Calculated properties

When Al1 Be1 In1 S3 Se1 (space group P1) is calculated with r2SCAN, the formation energy from the elements is -1.0 eV/atom.
When F5 V1 (space group Cc) (at 1 GPa) is calculated with r2SCAN+D3(BJ) (remark: without LO-TO splitting), the maximum zone-center phonon frequency (no LO-TO splitting) is 847 cm-1.
When ordered ZnS0.8Te0.2 (space group R3m) is calculated with Stillinger-Weber (force field), the B_0 is 106 GPa.
When Au1 La1 Se2 (space group C2/m) (-3% biaxial strain in the (001) plane, other dimensions held) is calculated with HSE06, the computed band gap is 1.8 eV.
We ran HSE06 on C1 Pb1 Si4 (space group Imm2) (-3.6% uniaxial strain along [010]) and found that its density of states within about 0.2 eV of the Fermi energy is 0.224 states/eV per atom, its energy difference ΔE with respect to the unstrained lattice is 10.84 meV atom⁻¹ and its uniaxial stress (tension positive) is -5.399 GPa.
When Pb3CdSnTe5 (space group R3m) is calculated with r2SCAN, the Debye characteristic temperature from elastic data is 159.4 K.
We ran r2SCAN on Au4 La1 (space group I4/mmm) and found that its cell volume per atom is 22 A^3/atom.
When As1 Nb1 Os1 (space group F-43m) is calculated with mTASK, the hole effective mass m_h* harmonically averaged over directions is 0.466 mₑ.
When Ag1 Al2 As1 Se2 (space group I-4m2) is calculated with r2SCAN, the total (electronic + ionic) dielectric constant is 9.
We ran HSE06 on Co2CuAl2 (space group Cm) and found that its net magnetization is 0.7 μB per atom.
We ran HSEsol on Rh4 Ti1 (space group I4/m) and found that its density of states within about 0.2 eV of the Fermi energy is 0.444 states/eV per atom.
When O1 Ti6 (space group Cmmm) is calculated with PBEsol, the bulk resistivity at room temperature is 41 uOhm cm.
When ZrCoPtZn (space group F-43m) (on the lattice of ZrCoNiZn) is calculated with MS-B86bl, the density of states within about 0.2 eV of the Fermi energy is 0.284 states/eV per atom, the Fermi-surface average of v_F is 4.862 10⁵ m/s, the spin polarization near E_F is 88.08 % and the largest atomic spin magnetic moment is 1.212 μ_B.
When IrPS (space group P213) is calculated with PBEsol, the formation energy from the elements is -0.8 eV/atom.
When Cd2Hg2SeS2Te (space group Pm) (-1% uniaxial strain along [010]) is calculated with Stillinger-Weber (force field), the energy difference ΔE with respect to the unstrained lattice is 0.514 meV atom⁻¹ and the uniaxial stress (tension positive) is -0.607 GPa.
When MgHgS2 (space group P3m1) is calculated with DD-RSH-CAM, the computed band gap is 2.0 eV.
When cubic perovskite YAlO3 is calculated with PBE0, the computed band gap is 5.1 eV.
We ran MACE-MPA-0 (machine-learned potential) on O2 Ru2 S4 Sr1 (space group C2) (remark: doubtful: it relaxed to a cell whose proportions differ from the given one's by over 8%; without LO-TO splitting) and found that its maximum zone-center phonon frequency (no LO-TO splitting) is 434 cm-1.
When Ir1 Lu1 (space group P63/mmc) (+2.4% uniaxial strain along [0001], other dimensions held) is calculated with r2SCAN, the mean NN distance is 2.781 Å, the minimum first-shell coordination distance d_min of Ir is 2.719 Å and the longest Ir bond length in the first coordination shell is 2.843 Å.
We ran rVV10 on C1 Te1 (space group P213) and found that its ρ_calc is 5.492 g cm⁻³, its mean NN distance is 2.222 Å, its cell parameter a is 5.527 Å and its d_avg (Te site to first-shell neighbours) is 2.222 Å.
Measurements on Cd4HgTe5 (alloy, F-43m) find a band gap of 1.05 eV (300 K, optical transmission). When Cd4HgTe5 (space group Imm2) is calculated with PBEsol, the computed band gap is 0.3 eV.
We ran SevenNet-l3i5+D3(BJ) (machine-learned potential) on Hf1 O7 Si2 Sr1 (space group Cmcm) and found that its polycrystalline shear modulus in the Voigt-Reuss-Hill approximation is 43.07 GPa, its polycrystalline Young's modulus (Hill) is 112.7 GPa, its polycrystalline Poisson's ratio ν (Hill average) is 0.309, its speed of sound (longitudinal, polycrystalline) is 5.559 km s⁻¹, its polycrystalline transverse sound velocity is 2.925 km s⁻¹ and its Debye characteristic temperature from elastic data is 413.9 K.
We ran HSE06+D3(BJ) on Se4 Sn2 Ta1 Te2 (space group C2/m) (-1% biaxial strain in the (001) plane) and found that its density of states within about 0.2 eV of the Fermi energy is 0.207 states/eV per atom, its energy difference ΔE with respect to the unstrained lattice is 1.141 meV atom⁻¹ and its mean in-plane stress σ_∥ (positive = tensile) is -0.763 GPa.
We ran rigid-ion Morse (force field) on Ni2SiO4 (space group Fd-3m) (-1.6% biaxial strain in the (110) plane) and found that its energy difference ΔE with respect to the unstrained lattice is 6.045 meV atom⁻¹ and its mean in-plane stress σ_∥ (positive = tensile) is -6.519 GPa.
When Br6 N1 O2 P1 (space group C2/m) is calculated with rVV10 (remark: doubtful; without LO-TO splitting), the maximum zone-center phonon frequency (no LO-TO splitting) is 2206 cm-1.
When Au2 Mn1 (space group I4/mmm) is calculated with PET-OMat-S (machine-learned potential), the formation energy from the elements is -0.1 eV/atom.
Experiment gives GaSe (P63/mmc) at ambient pressure a volume of 24.24 Å³/atom (diffraction). When beta-GaSe (at 0.5 GPa) is calculated with PBEsol+D3(BJ), the cell volume per atom is 23 A^3/atom.
We ran PBEsol on NbTaMo4 (space group P3m1) and found that its B_0 is 252 GPa.
When F1 O1 Sb1 (space group Pna21) is calculated with r2SCAN+D3(BJ) (remark: doubtful: two programs disagree under rVV10), the cell parameter a is 5.804 Å.
We ran TPSS on PtSi2 (space group Fm-3m) and found that its density of states within about 0.4 eV of the Fermi energy is 0.322 states/eV per atom.
When Ba3HfZrTiO9 (space group P3m1) (-1% biaxial strain in the (0001) plane) is calculated with HSE06, the cell parameter a is 5.755 Å, the lattice parameter c is 7.174 Å, the ρ_calc is 7.049 g cm⁻³, the mean NN distance is 2.187 Å, the minimum first-shell coordination distance d_min of Ti is 1.974 Å and the longest Ti bond length in the first coordination shell is 1.977 Å.
As measured, GdCu2In (Fm-3m) has a volume of 18.32 Å³/atom (diffraction). We ran HSE06 on L21 GdCu2In and found that its cell volume per atom is 19 A^3/atom.